DFT results

HgGa2S2Se2 (C2) (at 3 GPa) was studied in r2SCAN, where its minimum optical phonon frequency ω_min at the Γ point (imaginary modes negative) equals 48.22 cm^-1, its mean clamped-ion dielectric constant equals 6.952 and its zero-frequency electronic refractive index (directional average) equals 2.637.

ordered BaRh₂GaAs₀.₅P₀.₅ (Amm2, No. 38) was studied in PET-OMat-S (machine-learned potential), where its heat of formation equals -0.8 eV per atom.

MnCo₅Sb (P4/mmm, No. 123) was studied in PBEsol+SOC, where its maximum absolute local orbital moment equals 0.020 μB.

In₅Al₂As₄P₃ (R3m, No. 160) was studied in SevenNet-l3i5 (machine-learned potential), where its volume equals 26 Å^3/atom.

Within LDA, Ta₃W₂ (R3̄m, No. 166) is found to have a mean density of states in a window of roughly ±0.2 eV centred on EF of 0.805 states/eV per atom.

When Pt (Fm-3m) is measured, the volume is 15.09 Å³/atom (diffraction). Pt (P63/mmc) was studied in EAM (force field), where its volume equals 16 Å^3/atom.

Within GFN1-xTB (tight binding), Ge₄PbC₃ (P3m1, No. 156) is found to have a volume of 17 Å^3/atom.

Within PBEsol, MgHg₃RhNi (C2/m, No. 12) (external pressure of 4 GPa) is found to have a mean density of states in a window of roughly ±0.2 eV centred on EF of 0.423 states/eV per atom.

Within PBEsol, Ta3Pt2 (Fmmm) (remark: doubtful: it relaxed to a cell whose proportions differ from the given one's by over 8%) is found to have a volume of 17 Å^3/atom.

In₂MnZnF₆ (Fm3̄m, No. 225) was studied in MACE-MPA-0 (machine-learned potential), where its G_VRH equals 27.57 GPa, its polycrystalline Young's modulus (Hill) equals 72.77 GPa, its elastic stiffness c11 equals 105.3 GPa, its elastic stiffness c12 equals 48.36 GPa, its elastic stiffness c44 equals 26.98 GPa and its Poisson's ratio from the Hill-averaged bulk and shear moduli equals 0.320.

Al₆PAs₅ (P4̄m2, No. 115) (external pressure of 3 GPa) was studied in r2SCAN+rVV10, where its computed minimum direct band gap equals 1.670 eV.

Within r2SCAN, Pd₃Pt (I4/mmm, No. 139) (lattice parameters set to Rh₃Pt values) is found to have a basal-plane ρλ of 4.273 10⁻¹⁶ Ω m² and a ρ0 × λ (∥ c) of 4.690 10⁻¹⁶ Ω m².

2H-SnS₂ (P3̄m1, No. 164) ([112̄0] axis strained uniaxially by +0.8%) was studied in vdW-DF2, where its volume equals 26 Å^3/atom.

Within PBEsol, Ta2Cu2Si2AsP (P4mm) is found to have a minimum optical phonon frequency ω_min at the Γ point (imaginary modes negative) of 70.64 cm^-1.

Within HSE06, β-BaZrF₆ (-1.5% (001) biaxial strain) is found to have a computed minimum direct band gap of 8.833 eV, an E_strain of 2.423 meV/atom and an avg. in-plane stress (+ = tension) of -1.678 GPa.

InB₃P₃Sb (P3m1, No. 156) was studied in HSE06, where its computed energy band gap equals 0.0 eV.

Within AM05, ordered Sc₀.₅Al₀.₅N (P4̄m2, No. 115) (+1% (110) biaxial strain) is found to have a computed energy band gap of 2.1 eV.

Within PBEsol, Mg₂RuIn₂Ga (C2/m, No. 12) is found to have a K0 of 85 GPa.

Within HSE06, La₂YGa (P4/mmm, No. 123) is found to have a volume of 29 Å^3/atom.

Within PBEsol, GeSi₂ (P3̄m1, No. 164) is found to have a minimum optical phonon frequency ω_min at the Γ point (imaginary modes negative) of 73.75 cm^-1, a directionally averaged lattice thermal conductivity κL at room temperature of 65.77 W/(m K), a κL perpendicular to c at room temperature of 71.43 W/(m K), a lattice thermal conductivity κL along c at room temperature of 54.47 W/(m K) and a directionally averaged lattice thermal conductivity at room temperature without isotope scattering of 74.83 W/(m K).

Pb₃ZnSTe₃ (R3m, No. 160) was studied in mBEEF, where its conduction-band effective mass equals 0.32 mₑ.

Nb₂CrMn (Fm3̄m, No. 225) ([001] axis strained by +2%, remaining dimensions unchanged) was studied in SCAN+rVV10, where its mean density of states in a window of roughly ±0.2 eV centred on EF equals 0.831 states/eV per atom, its average Fermi velocity equals 4.074 10⁵ m/s, its E_strain equals 6.847 meV/atom and its uniaxial stress (tension positive) equals 7.784 GPa.

Fe₄Pd₆ZnAg (I4/mmm, No. 139) was studied in PBEsol+SOC, where its mean density of states in a window of roughly ±0.4 eV centred on EF equals 0.722 states/eV per atom, its maximum spin magnetic moment on a single atom equals 3.011 μB and its maximum absolute local orbital moment equals 0.074 μB.

Experimentally, unstrained Bi2Se2Te (rhombohedral tetradymite-type, R-3m) has a highest zone-centre phonon of 159 cm⁻¹ (300 K, polarised micro-Raman). Within LDA, skippenite (Bi₂Se₂Te) (-1.5% (0001) biaxial strain) (remark: without LO-TO splitting) is found to have a highest optical phonon frequency at Γ of 173 cm^-1.